Calculated properties

- ordered In$_{0.5}$Ga$_{0.5}$Sb(11$\bar{2}$0) slab [P3m1], 8.9 Å film: HSE electron affinity 3.63 eV
- CdI2-type MgCl$_{2}$, ultrathin sheet, 1 layer: LDA electron affinity 2.58 eV
- BaMoS$_{4}$(001) slab [I4$_{1}$/a], 4.1 Å film: r²SCAN electron affinity 4.14 eV
- GeSi3 [R3m], (11-20) surface, 7.8 Å film, hydrogen-capped: GGA-PBEsol electron affinity 3.55 eV
- ZrSnS$_{4}$, slab cut parallel to the (110) plane, about 8 Å thick ({100} on the underlying cubic axes): r²SCAN electron affinity 5.23 eV
- Ga$_{3}$Se$_{2}$S [Cm], ultrathin sheet, 1 layer: PBEsol+D3(BJ) (remark: doubtful) electron affinity 3.98 eV
- alpha-NaFeO2-type KBiS$_{2}$(10$\bar{1}$0) slab, 7.2 Å film: GGA-PBE electron affinity 4.22 eV
- zinc-blende InP [F-43m], (110) surface, 10.5 Å film: HSE06@PBE electron affinity 3.92 eV; vs lab value: electron affinity 4.4 eV ((110) face, derived from the photoelectric threshold)